Simulation summary

Measurements on ZrN (Fm-3m) find a shear modulus of 157 GPa (cubic rocksalt), a Young's modulus of 510 GPa (fcc), a C11 of 471 GPa (rock salt), a C12 of 88 GPa (295 K, neutron scattering) and a C44 of 138 GPa (295 K, neutron scattering).
Task: estimate the SevenNet-l3i5 (machine-learned potential) result for rock-salt ZrN.
Answer: isotropic shear modulus μ (Hill approximation) 120.9 GPa, E_Hill 310.7 GPa, second-order elastic constant C11 467.1 GPa, second-order elastic constant C12 127.0 GPa and second-order elastic constant C44 95.99 GPa

Task: estimate the PBE+D3(BJ) result for 1T-SnSe₂ (space group P3̄m1, no. 164).
Answer: isotropic shear modulus μ (Hill approximation) 19.59 GPa, E_Hill 49.36 GPa, second-order elastic constant C11 102.8 GPa, second-order elastic constant C12 28.32 GPa and second-order elastic constant C13 17.87 GPa

Q: What does PET-MAD-S 1.6 (machine-learned potential) give for ordered TiVSi₁.₅Ge₀.₅ (space group Pmm2, no. 25)?
A: The isotropic shear modulus μ (Hill approximation) is 67.43 GPa and the E_Hill is 172.4 GPa.

Task: estimate the GFN1-xTB (tight binding) result for wurtzite Si₀.₅Ge₀.₅.
Answer: isotropic shear modulus μ (Hill approximation) 38.04 GPa, E_Hill 97.74 GPa, total energy with respect to the Imm2 structure 25.35 meV per atom, VRH Poisson's ratio 0.285 and Vickers hardness predicted by an empirical model 5.744 GPa

Task: estimate the PET-OMat-S (machine-learned potential) result for MnZnPI (space group Cm) (remark: doubtful).
Answer: isotropic shear modulus μ (Hill approximation) 11.05 GPa, E_Hill 29.56 GPa, VRH Poisson's ratio 0.338, isotropic aggregate VP 3.250 km s⁻¹, speed of sound (shear waves, polycrystal) 1.608 km s⁻¹ and θD^el 179.1 K

Q: What does SevenNet-l3i5 (machine-learned potential) give for CoCuIn₂ (space group P4/mmm, no. 123) (remark: not the ground state; doubtful: it relaxed to a cell whose proportions differ from the given one's by over 8%)?
A: The isotropic shear modulus μ (Hill approximation) is 14.23 GPa, the E_Hill is 40.87 GPa, the second-order elastic constant C11 is 126.2 GPa, the second-order elastic constant C12 is 116.8 GPa, the second-order elastic constant C13 is 98.19 GPa and the second-order elastic constant C33 is 107.6 GPa.

Q: What does DFT (PBE) give for cubic CsPbF₃ (space group Pm3̄m, no. 221)?
A: The isotropic shear modulus μ (Hill approximation) is 16.59 GPa, the E_Hill is 43.62 GPa, the second-order elastic constant C11 is 80.57 GPa, the second-order elastic constant C12 is 18.60 GPa and the second-order elastic constant C44 is 10.62 GPa.

Q: What does PET-MAD-S 1.6 (machine-learned potential) give for Pb₃C₂Ge (space group I4̄m2, no. 119)?
A: The isotropic shear modulus μ (Hill approximation) is 28.08 GPa, the E_Hill is 73.28 GPa, the second-order elastic constant C11 is 100.8 GPa, the second-order elastic constant C12 is 38.51 GPa, the second-order elastic constant C13 is 49.12 GPa and the second-order elastic constant C33 is 87.99 GPa.